First-principles data

At the r²SCAN+D3(BJ) level, GeF4 [I-43m, cubic] (P = 1 GPa) (remark: doubtful: two programs disagree under rev-vdW-DF2) shows a mean atomic volume of 14 Å³ per atom. In experiments on GeF4 (I-43m) at ambient pressure, the volume is 16.50 Å³/atom (diffraction).

At the DFT (PBEsol) level, Cu2Mn [Immm, orthorhombic] shows a mean atomic volume of 12 Å³ per atom.

At the PET-OMat-S (machine-learned potential) level, TaHfGe [P4/nmm, tetragonal] shows a mean atomic volume of 18 Å³ per atom.

According to PET-OMat-S (machine-learned potential), Co2Zr3Sc2 [C2/m, monoclinic] (P = 4.5 GPa) has a mean atomic volume of 19 Å³ per atom.

At the DFT (PBEsol) level, Pd5Co [R32, rhombohedral] shows a mean atomic volume of 14 Å³ per atom.

At the rev-vdW-DF2 level, Pt5PdS12 [C2/m] (+0.8% uniaxial strain along [100]) shows a mean atomic volume of 19 Å³ per atom.

At the PET-OMAD-S (machine-learned potential) level, GaV4S8 [F-43m, cubic] (ε_biax = -1.5% in the (001) plane) shows a mean atomic volume of 16 Å³ per atom. In the lab, unstrained GaV4S8 (F-43m) shows a volume of 17.34 Å³/atom (diffraction).

According to DFT (PBEsol), ScNi2Si3 [I4/mmm] (+3% uniaxial strain along [100]) has a mean atomic volume of 14 Å³ per atom.

At the r2SCAN meta-GGA level, HgCu2GeSe3Te [Amm2, orthorhombic] shows a mean atomic volume of 25 Å³ per atom.

At the HSE06 hybrid DFT level, C3Si [Pmma] (+1.5% biaxial strain in the (001) plane) shows a mean atomic volume of 8 Å³ per atom.

At the r2SCAN meta-GGA level, In4SrBaO8 [Pm, monoclinic] (P = 12 GPa) shows a mean atomic volume of 14 Å³ per atom.

At the PET-OMAD-S (machine-learned potential) level, InScLa2O6 [P2_1/c, monoclinic] (P = 6 GPa) shows a mean atomic volume of 13 Å³ per atom.

At the r²SCAN+D3(BJ) level, 6R-TaSe2 [R3m] shows a mean atomic volume of 22 Å³ per atom. In experiments on TaSe2 (P63/mmc), the volume is 21.75 Å³/atom (diffraction).

According to DFT (PBEsol), Mn4Pt2CuAu [C222] has a mean atomic volume of 14 Å³ per atom.

According to PET-OMat-S (machine-learned potential), Nb6Fe7 [R-3m] (at 8 GPa) has a mean atomic volume of 13 Å³ per atom.

At the r²SCAN+D3(BJ) level, C4H4As8 [P2_1/c, monoclinic] (P = 2 GPa) shows a mean atomic volume of 16 Å³ per atom.

According to rVV10, C10H12O8 [P-1] (at 6 GPa) has a mean atomic volume of 8 Å³ per atom. Experiment gives C10H12O8 (P-1) at ambient pressure a volume of 9.75 Å³/atom (110 K, diffraction).

According to SevenNet-0 (machine-learned potential), SrAu3Pb [P4/nmm] has a mean atomic volume of 26 Å³ per atom.

According to DFT (PBEsol), RhCo2Nb3 [Cm, monoclinic] (P = 6 GPa) has a mean atomic volume of 14 Å³ per atom.

According to EAM (force field), Ni4PdCo3 [C2/m, monoclinic] (ε_biax = +2% in the (100) plane) has a mean atomic volume of 12 Å³ per atom.

At the MACE-MPA-0 (machine-learned potential) level, Mn2LaSiN [Cmcm, orthorhombic] shows a mean atomic volume of 15 Å³ per atom.

At the EAM (force field) level, CoMo15 [Pm-3m, cubic] (uniaxial strain ∥ [111]: -0.75%) shows a mean atomic volume of 15 Å³ per atom.

According to DFT (PBEsol), TaAs [Cmcm, orthorhombic] has a mean atomic volume of 17 Å³ per atom.

At the r2SCAN meta-GGA level, Cu4Ca3Sr [P3m1, trigonal] (uniaxial strain ∥ [1-100]: +2%) shows a mean atomic volume of 28 Å³ per atom.